Simulation summary

## NaRhPtB$_2$ (space group Fdd2, no. 43)
PBE results
density ρ: 7.88 g/cc
energy above the convex hull of competing phases: -6 meV per atom
E$_{coh}$: 5.30 eV atom⁻¹
density of states at the Fermi level: 0.07 per eV per atom

## VFe (space group P4/nmm, no. 129)
r2SCAN results
maximum on-site magnetic moment: 2.54 μ_B
magnetisation μ$_{0M}$: 0.00 T
abs((N_↑ − N_↓)/(N_↑ + N_↓)) at E$_F$: 0.0 %
energy gain of the FM state over the most stable alternative spin configuration: -6 meV per magnetic atom
experiment: VFe (Pm-3m): ordered moment = 0.91 μB (for Fe, ordered alloy, average Fe moment); VFe (Pm-3m): saturation moment per atom = 0.41 μB (saturation magnetisation)

## SrLaTiMoO6 (space group P21)
r2SCAN results
average volume per atom: 12.6 Å^3/atom

## LiCo$_2$O$_4$ (space group P2/m, no. 10)
r2SCAN+U results
density ρ: 4.83 g/cc
energy above the convex hull of competing phases: 49 meV per atom

## NaPt$_2$Sb$_2$ (space group P4/nmm, no. 129)
r2SCAN results
density ρ: 9.56 g/cc
energy above the convex hull of competing phases: 44 meV per atom
E$_{coh}$: 3.97 eV atom⁻¹
density of states at the Fermi level: 0.40 per eV per atom

## CoRuSe$_4$ (space group P2$_1$/c, no. 14)
r2SCAN results
magnetic moment: 0.17 μB per atom

## Ta3I7 (space group Cmce)
rev-vdW-DF2 results
formation energy per atom: -0.46 eV atom⁻¹

## LiCo2P2 (space group I4/mmm)
r2SCAN results
remark: the magnetic order is undecided
magnetic moment: 0.06 μB per atom